First-principles data

MACE-MPA-0 (machine-learned potential) run on KCrF3 (I4/mcm) (remark: doubtful: it relaxed to a cell whose proportions differ from the given one's by over 8%) finished: volume = 15 Å3/atom; vs experiment: volume = 14.69 Å³/atom (diffraction)
SevenNet-l3i5 (machine-learned potential) run on InGaPSb (#8) finished: formation energy = -0.2 eV/atom
DFT-PBEsol run on Nb4VCr2N7 (#12) (remark: doubtful) finished: magnetization M = 0.2 μB per atom
DFT-PBEsol run on hexagonal close-packed ruthenium finished: K_0 = 351 GPa; vs experiment: bulk modulus = 320.8 GPa (300 K)
DFT-r2SCAN run on CdZn3SeTe3 (P3m1) finished: elastic stiffness constant C13 = 28.84 GPa, elastic stiffness constant C33 = 98.75 GPa, elastic stiffness constant C44 = 17.70 GPa, ν_VRH = 0.310, longitudinal wave velocity of the polycrystalline aggregate = 3.712 km s⁻¹, polycrystalline transverse sound velocity = 1.948 km s⁻¹
GW (G₀W₀@PBE) run on tetragonal tungsten trioxide (#129) finished: calculated band-gap energy = 1.1 eV; vs experiment: WO3 (monoclinic, P21/c): band gap = 2.8 eV
DFT-PBE run on Pt6TiSi2 (#174) finished: average DOS within approximately ±0.2 eV of the Fermi level = 0.224 states/eV per atom
DFT-PBEsol run on PdPt3SiGe3 (#6), -0.5% (001) biaxial strain finished: volume = 16 Å3/atom
DFT-PBE run on ScCu2InO4 (#10), +0.5% (001) biaxial strain finished: CBM effective mass = 0.66 m0
vdW-DF run on AuZn (#194) finished: average DOS within approximately ±0.2 eV of the Fermi level = 0.237 states/eV per atom
rigid-ion Morse (force field) run on SnSiO4 (P2) (remark: without LO-TO splitting) finished: highest-frequency Γ mode without LO–TO splitting = 1005 cm⁻¹
PET-MAD-S 1.6 (machine-learned potential) run on SnSi4CGe4 (#160) (remark: without LO-TO splitting) finished: highest-frequency Γ mode without LO–TO splitting = 756 cm⁻¹
PET-OMAD-S (machine-learned potential) run on Ag2NiSn (P4/nmm), -3% biaxial strain in the (001) plane finished: E_strain = 5.578 meV/atom, average in-plane stress (σ_xx + σ_yy)/2 (tensile > 0) = -2.079 GPa
HSE06@PBE run on zirconia (#29), +2.4% axial strain in the [001] direction finished: calculated band-gap energy = 5.8 eV; vs experiment: unstrained ZrO2 (phase not stated): band gap = 5.8 eV (indirect)
DFT-r2SCAN run on NdLaCrGa6 (#216) (remark: doubtful: it includes the strain energy of another functional's geometry) finished: formation energy = -0.6 eV/atom
DFT-PBEsol run on InAlSb2 (#160) finished: isotropic shear modulus μ (Hill approximation) = 24.51 GPa, Hill-averaged Young's modulus = 62.82 GPa, relative energy E_rel (reference: P3m1 structure) = -4.39 meV/atom, ν_VRH = 0.281, hardness (Vickers, empirical estimate) = 3.702 GPa
MACE-MPA-0 (machine-learned potential) run on CuCdAlO3 (#156) finished: volume = 11 Å3/atom
WC run on rhombohedral silver bismuth selenide (#166) (remark: doubtful: the gap is so narrow that the bands may be crossed or inverted) finished: calculated band-gap energy = 0.1 eV; vs experiment: AgBiSe2 (P-3m1): band gap = 0.6 eV (at an unstated temperature)
PET-OMAD-S (machine-learned potential) run on InGaSc2N4 (#156) finished: formation energy = -1.0 eV/atom
WC run on Sc (Fm-3m) finished: average DOS within approximately ±0.2 eV of the Fermi level = 1.852 states/eV per atom, mean magnitude of the group velocity on the Fermi surface = 2.682 10⁵ m/s, isotropic shear modulus μ (Hill approximation) = 24.49 GPa, Hill-averaged Young's modulus = 63.86 GPa, elastic stiffness constant C11 = 73.65 GPa, elastic stiffness constant C12 = 44.49 GPa; vs experiment: Sc (hcp, P63/mmc): Young's modulus = 75.5 GPa; Sc (hexagonal, P63/mmc): shear modulus = 29.1 GPa
DFT-PBEsol run on Sc2InGaO6 (R3), -1.5% uniaxial strain along [1-100] finished: direction-averaged hole mass m_h (harmonic mean) = 1.683 m0, E_strain = 1.657 meV/atom, uniaxial tensile stress (negative in compression) = -3.131 GPa
PBE+D3(BJ) run on zirconium monobromide (#166), +1.6% (0001) biaxial strain finished: calculated band-gap energy = 0.0 eV
DFT-r2SCAN run on cubic strontium stannate (#221), pressure: 2.5 GPa finished: a = 4.047 angstrom, density = 6.370 g/cm3, nearest-neighbor distance averaged over all atoms = 2.191 angstrom, minimum first-shell distance around Sr = 2.862 angstrom, longest Sr–X distance (X = first-shell neighbor) = 2.862 angstrom, ΔV/V_0 = -1.436 %; vs experiment: SrSnO3 (perovskite, Pnma) at ambient pressure: density = 6.434 g/cm³ (from unit-cell volume)
DFT-PBEsol run on SnSiGe2 (#115) finished: elastic stiffness constant C44 = 50.18 GPa
r2SCAN+rVV10 run on WMoS2Se2 (#156), -2% (0001) biaxial strain finished: E_strain = 13.29 meV/atom, average in-plane stress (σ_xx + σ_yy)/2 (tensile > 0) = -5.684 GPa
DFT-PBEsol run on Sn3Ge4Se4Te3 (#160), +0.8% (0001) biaxial strain finished: volume = 26 Å3/atom
DFT-PBEsol run on YVO3 (#74), +1% axial strain in the [010] direction finished: average DOS within approximately ±0.2 eV of the Fermi level = 0.525 states/eV per atom, near-E_F spin polarization = 98.83 %, highest spin magnetic moment among all atomic sites = 1.765 Bohr magnetons, E_strain = 0.565 meV/atom, uniaxial tensile stress (negative in compression) = 1.956 GPa; vs experiment: unstrained YVO3 (low-temperature perovskite phase (below 75 K), Pnma): ordered moment = 1.72 μB (single crystal, for V, neutron diffraction magnetic refinement)
DFT-r2SCAN run on WTeSe6 (#148) finished: average DOS within approximately ±0.2 eV of the Fermi level = 0.561 states/eV per atom
DFT-HSE06 run on tin dioxide (#180), in the unit cell of TiO2 finished: calculated band-gap energy = 3.8 eV; vs experiment: unstrained SnO2 (rutile, P42/mnm): band gap = 3.8 eV (powder, UV-vis-NIR diffuse reflectance)
PET-MAD-S 1.6 (machine-learned potential) run on GeScBiTe4 (#119), +3% axial strain in the [001] direction finished: E_strain = 6.868 meV/atom, uniaxial tensile stress (negative in compression) = 2.170 GPa
rVV10 run on Ga4TeSe3 (#156), +0.75% axial strain in the [11-20] direction finished: lowest zone-center optical phonon frequency (negative if imaginary) = 16.35 cm⁻¹
AM05 run on B1 yttrium bismuthide finished: volume = 30 Å3/atom